Simulation summary

[HSE06] Rb3K11(Se3)(PO4)4 (P1): theoretical direct band gap = 2.28 eV, bandgap calculated with spin–orbit coupling (SOC) = 2.10 eV
[r2SCAN+DMFT at 600 K with a fixed double counting] Mn3PdP4 (P21/m), double counting: fixed, bands: r2scan, kelvin: 600: magnetic-ion contribution to the states at the poorer edge of the DMFT gap (0 if there is no gap or a wide band sets it) = 0.00 %
[PBEsol+DMFT at 600 K with a fixed double counting, paramagnetic] Fe5Co3Al20 (Amm2), double counting: fixed, bands: pbesol, kelvin: 600: paramagnetic DMFT band gap = 0.0 eV, DMFT mass enhancement = 1.54, DMFT Sommerfeld coefficient per mole of formula units = 75.5 mJ/(mol K²), largest long-lived local moment along one axis in paramagnetic DMFT = 0.62 Bohr magnetons, max. local √⟨m_z²⟩ (DMFT) = 1.78 Bohr magnetons
[r2SCAN+rVV10] Zn3Sn3P4 (I-4m2): net spin moment = 0.00 μ_B/atom
[r2SCAN] (010)-oriented MgBeB4C4 surface (Cm): ionization potential (IP) = 4.78 eV
[a Pourbaix diagram (r2SCAN, with tabulated energies of ions and oxides)] Ge2O(BO3)2 (Cm), pH: 7: aqueous decomposition free energy ΔG_pbx at 1.23 V and pH 7 = 0.17 eV per atom, fraction of non-O, non-H atoms dissolved or released as gas at pH 7 and 1.23 V = 100 %, volume ratio of oxygen-containing solid products to the parent phase at pH 7 and 1.23 V = 0.0
[r2SCAN] Sr3PtN2S2 (Pm): maximum on-site magnetic moment = 0.06 Bohr magnetons, μ_0M_s = 0.01 T, magnitude of the spin polarization at the Fermi level = 12 %, ferromagnetic stabilization energy relative to the lowest competing magnetic order = 6 meV per magnetic atom
[r2SCAN+rVV10] MgNi5As4 (Pmmn): average volume per atom = 14.1 Å³/atom
[r2SCAN] Y6O8(O2) (C2/m): mass density = 5.35 g/cm³, formation energy ΔEcp relative to the most competing phases = 37 meV atom⁻¹, atomisation energy per atom = 6.91 eV per atom
[r2SCAN] Pt2Cr3O7 (P3): maximum on-site magnetic moment = 2.38 Bohr magnetons, μ_0M_s = 0.09 T, magnitude of the spin polarization at the Fermi level = 5 %, ferromagnetic stabilization energy relative to the lowest competing magnetic order = -58 meV per magnetic atom
[r2SCAN] AlCr3S4 (Pm-3m): bulk modulus K = 95 GPa
[r2SCAN] LaSc2Ge3 (P-1): enthalpy of formation = -0.90 eV per atom